Simulation summary

Formula & Space group & Case & Method & Remark & Calculated VBM–CBM gap [eV] & experimental value \\
\hline
PbLaNi2S6 & Fm-3m & - & PBEsol & - & 0.00 & - \\
BaCd2P2 & P-3m1 & - & r²SCAN+D3(BJ) & - & 1.05 & band gap = 1.46 eV (powder, photoluminescence) \\
HfSeTe & - & two-dimensional (2D) nanosheet & PBEsol & doubtful: the gap is so narrow that the bands may be crossed or inverted & 0.10 & - \\
BaPbTi2O6 & Amm2 & - & HSE06 & - & 3.48 & - \\
CuBiF4 & R-3m & at 7.5 GPa & PBE & - & 0.93 & - \\
chalcopyrite CuTlSe2 & - & -1.5% biaxial strain in the (110) plane & PBEsol & - & 0.00 & - \\
ordered RbCl0.75Br0.25 & Pmmm & on the lattice of Cs4Cl3Br & LDA & - & 3.92 & - \\
BN & - & sheet, +0.75% biaxial strain in its plane & HSEsol & - & 5.79 & - \\
Sc2AgGeN4 & P-6m2 & +1.5% shear strain between [0001] and [11-20] & PBE & - & 0.00 & - \\
Bi2Te2Se & - & sheet, +1.6% biaxial strain in its plane & PBEsol & - & 0.71 & - \\
LaAlO3 (lanthanum aluminium oxide) & P3m1 & - & PBE0@PBE & - & 4.21 & LaAlO3 (amorphous): band gap = 5.6 eV \\
NaInS2 & R-3m & - & mBJ & - & 3.20 & band gap = 2.3 eV \\
BaHfFe2Si2 & P4mm & +1.6% biaxial strain in the (100) plane, other dimensions held & PBE & - & 0.00 & - \\
Au2GeS3 & Fdd2 & - & PBEsol & - & 0.60 & - \\
CdHg3STe3 & Pmm2 & +2.25% uniaxial strain along [100] & PBEsol & - & 0.00 & - \\
YNbO4 & P2/c & +1.5% biaxial strain in the (010) plane, other dimensions held & PBE & - & 3.37 & unstrained YNbO4 (C2/c): optical gap = 4.4 eV (luminescence excitation spectrum) \\